NiCu₄Al₂ intermetallic (R3̄m); DFT-HSE06; volume: 12.6 Å³/atom
scandium palladium antimonide ScPd₂Sb (Fm3̄m); mBEEF; volume: 17.5 Å³/atom
Ag₄Al₅ intermetallic (P1̄); MACE-MPA-0 (machine-learned potential); volume: 16.6 Å³/atom
Al₂In₂NPAs₂ (Aem2); PET-OMAD-S (machine-learned potential); volume: 21.1 Å³/atom
Cd5HgS5Te (P3m1); DFT-r2SCAN; volume: 27.0 Å³/atom
carbon dioxide (P4₂/mnm), at 4 GPa; HSE06+D3; volume: 11.8 Å³/atom [experiment: CO2 (Pa-3) at ambient pressure: volume = 14.82 Å³/atom (150 K, diffraction)]
titanium indium nitride Ti₂InN (R3̄m); MACE-MPA-0 (machine-learned potential); volume: 14.6 Å³/atom
CoNi₄Pd₃ intermetallic (Cmmm); DFT-r2SCAN; volume: 12.4 Å³/atom
krypton (R3̄m); r²SCAN+D3(BJ) (remark: doubtful: two programs disagree under rVV10); volume: 46.3 Å³/atom
In2F3 (C2/m), +0.75% biaxial strain in the (001) plane; SevenNet-l3i5 (machine-learned potential); volume: 19.7 Å³/atom
niobium cobalt iridium silicide Nb₂CoIrSi₂ (P4̄m2); DFT-HSE06; volume: 15.7 Å³/atom
manganese molybdenum iron arsenide MnMoFe₂As₄ (Pm); PET-OMat-S (machine-learned potential); volume: 14.8 Å³/atom
Ti₅Mo₄ intermetallic (P3̄m1); r²SCAN+SOC; volume: 16.1 Å³/atom
V₂SiAs₂S₂ (P6̄m2); LAK; volume: 18.2 Å³/atom
Cu3SbTe4 (I-42m), +2% biaxial strain in the (001) plane; DFT-r2SCAN; volume: 28.3 Å³/atom
magnesium silver gallium telluride MgAgGaTe₃ (Cm); DFT-PBEsol; volume: 31.1 Å³/atom
SrPd₂AsP₃ (Imm2), +0.8% biaxial strain in the (010) plane; PET-OMat-S (machine-learned potential); volume: 20.9 Å³/atom
ordered AlP₀.₅As₀.₅ (R3m), -1.6% biaxial strain in the (10-10) plane; DFT-HSE06; volume: 21.2 Å³/atom
AgZnIn₂ intermetallic (R3̄m), -2.4% biaxial strain in the (0001) plane; DFT-HSE06; volume: 20.2 Å³/atom
Pb2CdSn2S5 (R-3m), +1% biaxial strain in the (0001) plane; DFT-PBEsol; volume: 23.8 Å³/atom
Cu₂PtNiAl₄ intermetallic (Pmmm); DFT-r2SCAN; volume: 13.0 Å³/atom
LaMnIn₅ intermetallic (P4/mmm); DFT-PBEsol; volume: 23.6 Å³/atom
Au₈In₂Bi intermetallic (P1̄), +0.8% biaxial strain in the (100) plane; DFT-r2SCAN; volume: 20.3 Å³/atom
rock salt indium monoselenide, at 1.5 GPa; rSCAN; volume: 24.5 Å³/atom